Q: What does WC give for LiPdP (lithium palladium phosphide) (space group F-43m) (on the lattice of CuPdP)?
A: The electronic DOS in a window of about ±0.2 eV centered on the Fermi energy is 0.514 states/eV per atom and the average band velocity magnitude at EF is 7.264 10⁵ m/s.

Q: What does r2SCAN+SOC give for Ag4Al3 intermetallic (space group Immm) (-2% biaxial strain in the (001) plane)?
A: The electronic DOS in a window of about ±0.2 eV centered on the Fermi energy is 0.227 states/eV per atom.

Task: estimate the DFT-LDA result for Zr2Si2TeSe (space group P4mm) (+2% biaxial strain in the (110) plane, other dimensions held).
Answer: electronic DOS in a window of about ±0.2 eV centered on the Fermi energy 0.187 states/eV per atom

Q: What does HSEsol give for Sc3Zn2Cd intermetallic (space group P4/mmm) (on the lattice of Sc3Zn2In)?
A: The electronic DOS in a window of about ±0.2 eV centered on the Fermi energy is 0.628 states/eV per atom.

Task: estimate the DFT (PBEsol) result for ScTiAl6 intermetallic (space group P4/mmm).
Answer: electronic DOS in a window of about ±0.2 eV centered on the Fermi energy 0.368 states/eV per atom

Q: What does r2SCAN meta-GGA give for alpha-WC (+2.4% uniaxial strain along [0001], other dimensions held)?
A: The electronic DOS in a window of about ±0.2 eV centered on the Fermi energy is 0.119 states/eV per atom, the strain energy per atom is 17.74 meV per atom and the longitudinal stress in uniaxial tension (+) or compression (−) is 22.13 GPa.

Task: estimate the rev-vdW-DF2 result for MoHfS3Te (space group P3m1).
Answer: electronic DOS in a window of about ±0.2 eV centered on the Fermi energy 0.202 states/eV per atom

Task: estimate the DFT-LDA result for Mo3Co2Ni intermetallic (space group P-6m2).
Answer: electronic DOS in a window of about ±0.2 eV centered on the Fermi energy 1.103 states/eV per atom, degree of spin polarisation around EF -3.26 % and largest local magnetic moment (spin contribution) 0.358 μB

Task: estimate the r2SCAN meta-GGA result for TaPt8 (space group I4/mmm) (-0.8% uniaxial strain along [100]).
Answer: electronic DOS in a window of about ±0.2 eV centered on the Fermi energy 0.829 states/eV per atom, strain energy per atom 0.785 meV per atom and longitudinal stress in uniaxial tension (+) or compression (−) -1.985 GPa

Q: What does SCAN give for Nb4AlC2P (space group P-6m2)?
A: The electronic DOS in a window of about ±0.2 eV centered on the Fermi energy is 0.364 states/eV per atom.

Task: estimate the DFT-LDA result for Ta (space group Im-3m) (+2% uniaxial strain along [001]).
Answer: electronic DOS in a window of about ±0.2 eV centered on the Fermi energy 1.310 states/eV per atom, average band velocity magnitude at EF 6.188 10⁵ m/s, strain energy per atom 3.601 meV per atom, longitudinal stress in uniaxial tension (+) or compression (−) 3.371 GPa, ħω_p (directional average) 8.928 eV and free-carrier plasma energy in the ab plane 9.024 eV
Measurements on unstrained Ta (Im-3m) find a plasma energy of 7.2 eV (295 K, Drude fit).

Task: estimate the AM05 result for Mg3Pt2Au intermetallic (space group P4/mmm) (+0.75% biaxial strain in the (110) plane).
Answer: electronic DOS in a window of about ±0.2 eV centered on the Fermi energy 0.247 states/eV per atom, strain energy per atom 0.994 meV per atom and mean in-plane normal stress in the tension-positive convention 1.313 GPa

Task: estimate the r2SCAN-L result for HfIn2Al intermetallic (space group I-4m2).
Answer: electronic DOS in a window of about ±0.2 eV centered on the Fermi energy 0.336 states/eV per atom and average band velocity magnitude at EF 6.697 10⁵ m/s

Q: What does vdW-DF3-opt2 give for Mo2CSi (space group Pmn21)?
A: The electronic DOS in a window of about ±0.2 eV centered on the Fermi energy is 0.596 states/eV per atom.

Q: What does HSE06 hybrid DFT give for SrRuGe3 (strontium ruthenium germanide) (space group I4mm)?
A: The electronic DOS in a window of about ±0.2 eV centered on the Fermi energy is 0.457 states/eV per atom.

Task: estimate the r2SCAN meta-GGA result for IrRh2Pt intermetallic (space group I-4m2).
Answer: electronic DOS in a window of about ±0.2 eV centered on the Fermi energy 1.255 states/eV per atom and average band velocity magnitude at EF 4.326 10⁵ m/s